xenon (Xe) (No. 69) / SCAN+rVV10 / volume: 64.6 Å³/atom
Cr3Co intermetallic (No. 223) / HSE06 (remark: doubtful) / volume: 11.1 Å³/atom
Ti2Nb7 intermetallic (No. 12), at 2 GPa / GGA-PBEsol / volume: 17.1 Å³/atom
Co3Pt4Cu intermetallic (No. 123) / MACE-MPA-0 (machine-learned potential) / volume: 13.6 Å³/atom
MnRu4Pb3 intermetallic (No. 139) / optB88-vdW / volume: 17.2 Å³/atom
Pb2SnZr3O9 (lead tin zirconium oxide) (No. 123) / GGA-PBEsol / volume: 14.2 Å³/atom
CdHgOTe (No. 81), +0.75% biaxial strain in the (001) plane / GGA-PBEsol / volume: 24.1 Å³/atom
Zn2HgTe3 (zinc mercury telluride) (No. 1) / r2SCAN+rVV10 / volume: 27.2 Å³/atom
PdSn (Pnma), +0.75% uniaxial strain along [100] / PET-MAD-S 1.6 (machine-learned potential) / volume: 19.6 Å³/atom [experimental value: unstrained PdSn (Pnma): volume 18.74 Å³/atom (diffraction)]
HgCdZn2TeSe3 (Pm) / r²SCAN / volume: 27.3 Å³/atom
Rb4PtAs2 (rubidium platinum arsenide) (No. 166), at 6 GPa / vdW-DF3-opt2 / volume: 31.0 Å³/atom
C2GeNb (No. 156), +2% biaxial strain in the (0001) plane / r²SCAN / volume: 13.5 Å³/atom